magnesium bromide (MgBr2) (space group P-3m1, no. 164) by PET-OMATPES (a learned potential that was trained on r2SCAN), at its own relaxed structure and not DFT's => cell volume per atom 28 Å3/atom
half-Heusler HfCoSb (space group F-43m) by r2SCAN+D3 => formation energy -0.7 eV per atom
AuGa2 (space group Fm-3m) by AM05 => elastic stiffness c33 104 GPa, elastic stiffness c44 26.5 GPa, elastic stiffness c66 26.5 GPa
CeRu4Sb12 (space group Im-3) by PBE0 => magnetization M 0.0 Bohr magnetons per atom
rock-salt CaSe (space group Fm-3m) by DFT (r2SCAN) => low-frequency dielectric constant 11 [experiment: static permittivity 7.8]
europium manganese oxide (EuMnO3) (space group Pnma, no. 62) by revPBE+D3 => elastic stiffness c33 256 GPa, elastic stiffness c44 88.5 GPa, elastic stiffness c66 93.3 GPa
marcasite FeTe2 (space group Pnnm, no. 58) by vdW-DF2 => magnetization M 0.0 Bohr magnetons per atom
BaV2O6·H2O (space group P212121) by r2SCAN+D3 => formation energy -2.4 eV per atom
matlockite-type BaClF (space group P4/nmm, no. 129) by SCAN => cell volume per atom 23 Å3/atom [experiment: volume 23.56 Å³/atom (diffraction)]
AlB2-type HoB2 by optB86b-vdW => unit-cell parameter a 3.274 Å, c-axis length 3.821 Å [experiment: a = 3.281 Å (AlB2 type)]
barium lanthanum indium sulfide (BaLa2In2S7) (space group Pbam, no. 55), structure from r2SCAN relaxation by hybrid DFT (HSE06) => calculated energy band gap 2.2 eV
Fe2BP3O12 (space group P6_3/m, no. 176) by BEEF-vdW => unit-cell parameter a 8.133 Å, c-axis length 7.561 Å [experiment: a = 8.031, c = 7.409 Å (hexagonal)]